When Hf2NbVN4 (space group C2/m) (+0.8% uniaxial strain along [010]) is calculated with SevenNet-l3i5 (machine-learned potential), the E(ε) − E(0) is 0.515 meV atom⁻¹ and the axial stress under uniaxial loading (tensile positive) is 1.916 GPa.

We ran DFT (LDA) on CdCaO2 (space group P4/mmm, tetragonal) (biaxially strained by +2.4% in the (001) plane) and found that its cell volume per atom is 13.1 A^3/atom.

When rock-salt ZrN (space group Fm-3m, cubic) is calculated with SCAN, the cell volume per atom is 12.0 A^3/atom. Measurements on it find a volume of 11.99 Å³/atom (diffraction).

We ran DFT-PBEsol on NaFeSn2O6 (space group C2/c) (-0.8% biaxial strain in the (001) plane) (remark: not the ground state) and found that its me* is 1.96 m₀.

We ran DFT-PBE on CuRu (space group P-6m2, hexagonal) and found that its cell volume per atom is 13.1 A^3/atom.

When Co6YCeB4 (space group P6/mmm, hexagonal) is calculated with DFT-PBE (remark: doubtful: it includes the strain energy of another functional's geometry), the heat of formation is -0.48 eV/atom.

When Nb2TiCN2 (space group I4mm, tetragonal) is calculated with PET-OMat-S (machine-learned potential), the lowest optical phonon frequency at Γ (imaginary shown as negative) is 145.7 cm-1.

When CuAg2Co (space group P2/m, monoclinic) (biaxially strained by -0.8% in the (010) plane) is calculated with EAM (force field), the cell volume per atom is 14.5 A^3/atom.

When ZrPbS2F2 (space group P4mm, tetragonal) is calculated with DFT-PBEsol, the mass density is 6.612 g/cm³, the mean nearest-neighbour (NN) spacing is 2.455 Å, the a is 3.677 Å, the c is 7.441 Å and the mean bond length between the Pb site and its 9 nearest neighbours is 2.936 Å.

When AlN (space group P6_3/mmc, hexagonal) is calculated with DFT (LDA), the lowest optical phonon frequency at Γ (imaginary shown as negative) is -50.26 cm-1.

We ran AM05+U on CuAlTi2O6 (space group R3) (-2.25% biaxial strain in the (0001) plane, other dimensions held) (remark: doubtful) and found that its me* is 3.76 m₀.

We ran DFT (LDA) on an atomically thin sheet of SnZrS4 (uniaxial strain εyy = +2%, y in-plane and ⊥ shortest lattice vector) and found that its CBM depth below vacuum is 6.54 eV.

We ran PET-MAD-S 1.6+D3(BJ) (machine-learned potential) on Zn4Hg4S3Te5 (space group P3m1, trigonal) (under uniaxial strain of +3.6% in the [1-100] direction, other dimensions fixed) and found that its E(ε) − E(0) is 7.179 meV atom⁻¹ and its axial stress under uniaxial loading (tensile positive) is 2.153 GPa.

When PbLi3 (space group Fm-3m, cubic) (in the unit cell of Li3Ge) is calculated with revPBE+D3(BJ), the stiffness matrix element C44 is 55.58 GPa, the ν (Hill average) is 0.289, the aggregate compressional wave velocity VP is 4.093 km/s, the aggregate shear-wave velocity VS is 2.230 km/s and the Debye temperature from elastic constants is 313.2 K.

When B2 RuSc (space group Pm-3m, cubic) ([001] axis strained uniaxially by -1.2%) is calculated with DFT-PBE, the mass density is 7.376 g/cm³, the mean nearest-neighbour (NN) spacing is 2.774 Å, the shortest Ru–X distance (X in the first shell) is 2.774 Å, the maximum first-shell bond length around ruthenium is 2.774 Å and the mean strain normal to the load axis is 0.333 %. Experiment gives unstrained RuSc (B2, Pm-3m) a density of 7.4 g/cm³.

When TiTaVSi6 (space group P2) (+1% biaxial strain in the (100) plane) is calculated with DFT-r2SCAN, the cell volume per atom is 13.9 A^3/atom.

When KCsF2 (space group P4/mmm, tetragonal) (in the unit cell of CsRbF2) is calculated with DFT-PBEsol, the mean nearest-neighbour (NN) spacing is 2.901 Å and the mean bond length between the K site and its 6 nearest neighbours is 2.904 Å.

When Au4ClI3 (space group Cm, monoclinic) (pressure: 0.5 GPa) is calculated with DFT-PBEsol, the mass density is 8.068 g/cm³, the mean nearest-neighbour (NN) spacing is 2.503 Å and the mean bond length between the Au site and its 4 nearest neighbours is 2.810 Å.

We ran DFT-r2SCAN on Ni5Pd2 (space group R-3m, rhombohedral) (ferromagnetically ordered) and found that its total magnetic moment per atom is 0.63 μB/atom.

When Al2TeSe (space group R3m) (+0.75% shear strain between [11-20] and [0001]) is calculated with SevenNet-l3i5+D3(BJ) (machine-learned potential), the E(ε) − E(0) is 0.037 meV atom⁻¹ and the shearing stress (τ) is 0.052 GPa.

We ran PBE0 on Ge2SbScTe5 (space group P3m1, trigonal) and found that its calculated band gap is 1.27 eV.

When Al5P4As (space group I-4) is calculated with DFT-PBEsol, the aggregate shear-wave velocity VS is 4.096 km/s and the Debye temperature from elastic constants is 492.8 K.

When AlInNAs (space group Pmm2, orthorhombic) is calculated with DFT-PBEsol, the cell volume per atom is 18.1 A^3/atom.

When CaGaSnH (space group P3m1) is calculated with DFT (LDA) (remark: doubtful: the gap is so narrow that the bands may be crossed or inverted), the calculated min. direct gap is 0.993 eV.

We ran GW (G0W0 from PBE) on ZrHf3O8 (space group I-42m, tetragonal) and found that its calculated band gap is 6.01 eV.

When PtTiSiGe (space group Pmc2_1, orthorhombic) (biaxially strained by +4.5% in the (001) plane) is calculated with LAK, the density of states N(E) averaged over approximately EF ± 0.2 eV is 0.527 states/eV per atom, the E(ε) − E(0) is 34.04 meV atom⁻¹ and the mean biaxial stress (tension positive) is 6.950 GPa.

When rutile GeO2 (space group P42/mnm) is calculated with DFT-r2SCAN, the cell volume per atom is 9.3 A^3/atom. In the lab, it shows a volume of 9.26 Å³/atom (diffraction).

When 2H-InAs (biaxially strained by -3% in the (0001) plane) is calculated with DFT (LDA), the E(ε) − E(0) is 20.87 meV atom⁻¹ and the mean biaxial stress (tension positive) is -4.120 GPa.

When AlTc2 (space group I4/mmm, tetragonal) is calculated with DFT-PBEsol, the ρλ perpendicular to the c-axis is 9.665 10⁻¹⁶ Ω m² and the c-axis resistivity scaling figure of merit (ρ0λ) is 12.89 10⁻¹⁶ Ω m².

We ran PBE+D3 on Al2CS (space group R3m, rhombohedral) (biaxially strained by -1.2% in the (0001) plane) (remark: doubtful) and found that its harmonic mean of the directional hole effective masses is 0.492 m₀.

We ran HSE06+D4 on Cu3PS2Se2 (space group C2) (+2.25% shear strain between [100] and [010]) and found that its calculated min. direct gap is 1.503 eV.

We ran DFT-PBE on Co3Pd3GeSi2 (space group P-6, hexagonal) (NM calculation) and found that its E − E(FM start) is 22.20 meV per Co atom.